First-principles data

Cs2TlBiBr6 [P4/mmm], P4/mmm order with 67% unlike pairs by GGA-PBE => density 4.354 g/cm³, mean distance to the nearest neighbour 3.181 Å
Si5C3Ge2 [Imm2], uniaxially strained by +3% along [001] by GFN1-xTB (tight binding) (remark: doubtful: it relaxed to a cell whose proportions differ from the given one's by over 8%) => density of states within about 0.2 eV of the Fermi level 0.066 states/eV per atom, energy relative to the unstrained cell 5.594 meV/atom, uniaxial stress, positive in tension 4.011 GPa
AlSn [P63/mmc], on the lattice of GaSn by WC (remark: without LO-TO splitting) => highest zone-center phonon 252 cm⁻¹
RuPt2Ni [P4/mmm], uniaxially strained by -1.2% along [110] by GGA-PBEsol => lattice constant a 3.753 Å, lattice constant c 3.811 Å, density 17.01 g/cm³, mean distance to the nearest neighbour 2.637 Å, shortest distance from Pt to its first shell of neighbours 2.637 Å, longest distance from Pt to its first shell of neighbours 2.675 Å
21R-SiC [R3m], +1.5% uniaxial strain along [0001] by non-SCC DFTB (tight binding) => energy relative to the unstrained cell 3.284 meV/atom, uniaxial stress, positive in tension 6.297 GPa
ordered Sc0.25Al0.75N [P-43m] by PET-MAD-S 1.6 (machine-learned potential) => volume 11.4 Å³ per atom
TiTaCN [R3m] by GGA-PBE => volume 10.5 Å³ per atom
hexagonal Gd2O3, (0001) plane strained biaxially by -1% by WC => largest spin moment on one atom 7.001 μB
HfTaAlC [P-3m1] by AM05 => calculated band gap 0.00 eV
ordered Hf0.25Ti0.75N [C2/m] by r²SCAN => density of states within about 0.2 eV of the Fermi level 0.405 states/eV per atom
SiGe [P63/mmc], +2.4% uniaxial strain along [11-20] by Tersoff (force field) (remark: without LO-TO splitting) => highest zone-center phonon 499 cm⁻¹; vs measured: Si0.5Ge0.5 (diamond-type random alloy, Fd-3m): highest zone-centre phonon 490 cm⁻¹ (film, 300 K, Raman scattering)
WNbCo6 [P4/mmm], (001) plane strained biaxially by +3.6% by DFT-LDA => density of states within about 0.2 eV of the Fermi level 1.123 states/eV per atom
ZrSnS2Se2 [Cm], +1.2% biaxial strain in the (100) plane by PBE+D3(BJ) (remark: doubtful) => density of states within about 0.2 eV of the Fermi level 0.189 states/eV per atom
ReNa2Cl6 [R-3] by HSE06@PBE (remark: not the ground state) => largest spin moment on one atom 2.216 μB
ordered Ge0.75Si0.25 [P-4m2] by GGA-PBEsol => calculated band gap 0.22 eV
Cu6Ti2CrF18 [P-3m1] by PBE+U => formation energy -2.46 eV per atom
RuCo3Si8 [R-3m], at p = 4 GPa by revTPSS => density of states within about 0.4 eV of the Fermi level 0.329 states/eV per atom
NiClI, sheet by HSE => magnetic moment 0.67 μB per atom
Cr3Ni9Al4 [P4/mmm] by GGA-PBE => largest spin moment on one atom 2.640 μB
InSbSe2 [P3m1] by B3PW91 => calculated band gap 1.74 eV
CdMg3O4 [P-4m2] by DFT-LDA (remark: doubtful: it includes the strain energy of another functional's geometry) => formation energy -2.49 eV per atom
Sr2LaTaN4 [C2/m] by MACE-MPA-0 (machine-learned potential) => shear modulus (Hill average) 78.42 GPa, Young's modulus (Hill average) 192.1 GPa, Poisson's ratio (Hill average) 0.225, longitudinal speed of sound in a polycrystal 5.533 km/s, transverse speed of sound in a polycrystal 3.296 km/s, elastic Debye temperature 432.5 K
AgCuAl2 [P-6m2], (10-10)-plane biaxial strain: +3%, cell clamped out of plane by SevenNet-0 (machine-learned potential) => energy relative to the unstrained cell 18.32 meV/atom, mean in-plane stress, positive in tension 5.768 GPa
LuSc2N3 [Immm], +2.4% uniaxial strain along [001], other dimensions held by r²SCAN => calculated smallest direct gap 1.034 eV